DFT results

| Formula | Symmetry | System | Functional | Remark | Result | lab value |
|---|---|---|---|---|---|---|
| Ga<sub>2</sub>Fe<sub>2</sub>Ge | C2/m, no. 12 | - | hybrid DFT (HSE06) | not the ground state | density of states within about 0.4 eV of the Fermi energy 0.322 states/eV per atom; spin polarization P close to the Fermi level -5.26 %; largest local spin magnetic moment μ<sub>spin</sub> 2.877 μB | - |
| Mo<sub>2</sub>RuNb | P4/mmm, no. 123 | - | DFT (PBEsol) | - | V/N 15.3 Å^3/atom | - |
| ZnCu<sub>2</sub>SiSSe<sub>3</sub> | Cm, no. 8 | +1.6% biaxial strain in the (001) plane | WC | - | theoretical E<sub>g</sub>^dir 0.447 eV | - |
| Zn<sub>2</sub>InBaGe | Imm2, no. 44 | - | DFT (PBEsol) | - | resistivity ρ at 300 K 26.6 μΩ·cm | - |
| Sc<sub>2</sub>LaH<sub>3</sub>At<sub>6</sub> | Cm, no. 8 | - | DFT (r2SCAN) | doubtful: it includes the strain energy of another functional's geometry | ΔH<sub>f</sub> -1.23 eV per atom | - |
| ZnGePAs | Cc, no. 9 | - | WC | - | V/N 21.1 Å^3/atom | - |
| Nb6SnBi | Pm-3 | - | DFT (r2SCAN) | without LO-TO splitting | ω<sub>max</sub>(Γ) 199 cm-1 | - |
| CuAuCa<sub>2</sub>P<sub>2</sub> | P-6m2, no. 187 | -0.5% biaxial strain in the (10-10) plane | DFT (r2SCAN) | - | V/N 19.6 Å^3/atom | - |
| AlScO3 | P21/m | - | DFT (PBEsol) | doubtful: two programs disagree under PBEsol | direction-averaged hole mass m<sub>h</sub> (harmonic mean) 1.780 m_0 | - |
| YScGa2N4 | C2/m | - | DFT (PBEsol) | - | V/N 11.3 Å^3/atom | - |
| NaLuO2 | P63/mmc | - | DFT (r2SCAN) | - | V/N 13.2 Å^3/atom | - |
| NbTaP<sub>4</sub> | P1, no. 1 | - | SevenNet-0 (machine-learned potential) | - | ω<sub>max</sub>(Γ) of the simulation cell 344.0 cm-1 | - |
| La2Zn2GeSn | P-6m2 | - | DFT (r2SCAN) | - | D<sub>calc</sub> 6.689 g/cm^3; mean NN distance 2.800 angstrom; lattice parameter a 4.389 angstrom; unit-cell edge length c 8.928 angstrom; average of the 12 shortest interatomic distances from the La site 3.377 angstrom | - |
| NiTaTi<sub>2</sub> | P4/mmm, no. 123 | - | DFT (PBEsol) | doubtful: it relaxed to a cell whose proportions differ from the given one's by over 8% | bulk elastic modulus 163 GPa | - |
| Ca<sub>6</sub>Si<sub>2</sub>O | Fm-3m, no. 225 | - | DFT (PBEsol) | - | V/N 23.6 Å^3/atom | - |
| CoNi<sub>3</sub>Nb<sub>2</sub> | R-3m, no. 166 | - | hybrid DFT (HSE06) | - | ΔH<sub>f</sub> 0.08 eV per atom | - |
| Ca<sub>2</sub>Sr<sub>2</sub>Sb<sub>2</sub>S | I4/mmm, no. 139 | - | rev-vdW-DF2 | - | ΔH<sub>f</sub> -1.41 eV per atom | - |
| InCoSc<sub>2</sub> | P4/mmm, no. 123 | -1% biaxial strain in the (100) plane | HISS | - | magnetic moment 0.30 μB per atom | - |
| FeTi<sub>2</sub> | Cmcm, no. 63 | - | HSE12s | - | density of states within about 0.2 eV of the Fermi energy 0.507 states/eV per atom | - |
| Al<sub>2</sub>Cu<sub>2</sub>NiRhNb<sub>2</sub> | P-4m2, no. 115 | - | DFT (PBEsol) | - | bulk elastic modulus 190 GPa | - |
| CdMgSSe | Pmc2<sub>1</sub>, no. 26 | - | SCAN+rVV10 | - | V/N 25.3 Å^3/atom | - |
| 3R-silver aluminum oxide | - | - | DFT (r2SCAN) | - | lowest zone-centre optic mode frequency (negative when imaginary) 96.70 cm-1; orientation-averaged phonon thermal conductivity at 300 K 46.02 W/m-K; 300 K lattice thermal conductivity (LTC) transverse to the c axis 49.10 W/m-K; lattice thermal conductivity κ<sub>L</sub> along c at 300 K 39.87 W/m-K; average lattice thermal conductivity of the isotopically pure crystal at 300 K 46.60 W/m-K | - |
| Hg<sub>2</sub>Cd<sub>2</sub>MgSe<sub>5</sub> | I-4m2, no. 119 | - | DFT (PBEsol) | - | V/N 28.0 Å^3/atom | - |
| Ga<sub>2</sub>In<sub>2</sub>P<sub>3</sub>As | Cmm2, no. 35 | - | r2SCAN+rVV10 | - | theoretical band gap 1.07 eV | - |
| HfAl2Mn3 | P4/mmm | - | DFT-LDA | - | magnetic moment 0.89 μB per atom | - |
| SrSc2S4 | I422 | - | DFT (PBEsol) | without LO-TO splitting | ω<sub>max</sub>(Γ) 393 cm-1 | - |
| TlBa<sub>2</sub>SbO<sub>6</sub> | I4/m, no. 87 | at 4 GPa | hybrid DFT (HSE06) | - | lowest zone-centre optic mode frequency (negative when imaginary) 41.50 cm-1 | - |
| cubic CaFeO3 | Pm-3m | on the lattice of SrFeO3 | WC | - | magnetic moment 0.71 μB per atom | - |
| ZrGeO4 | I41/a | +1.5% biaxial strain in the (001) plane | DFT (PBEsol) | without LO-TO splitting | ω<sub>max</sub>(Γ) 742 cm-1 | unstrained ZrGeO4 (I41/a): highest zone-centre phonon = 802 cm⁻¹ (powder, Raman spectroscopy) |
| Pt<sub>4</sub>Ti<sub>2</sub>HfP<sub>4</sub> | I-42m, no. 121 | - | DFT (PBEsol) | - | V/N 17.8 Å^3/atom | - |
| BaAs3 | C2/m | -0.8% biaxial strain in the (001) plane | DFT (PBEsol) | - | density of states within about 0.2 eV of the Fermi energy 0.133 states/eV per atom; ΔE vs. the undeformed cell 0.849 meV/atom; mean in-plane stress σ<sub>∥</sub> (positive = tensile) -0.606 GPa | - |
| Mg<sub>2</sub>TeS | Cm, no. 8 | - | DFT (r2SCAN) | - | D<sub>calc</sub> 3.122 g/cm^3; mean NN distance 2.543 angstrom; lattice parameter a 7.414 angstrom; b-axis lattice constant 12.86 angstrom; unit-cell edge length c 7.380 angstrom; conventional unit-cell parameter β 109.1 degrees | - |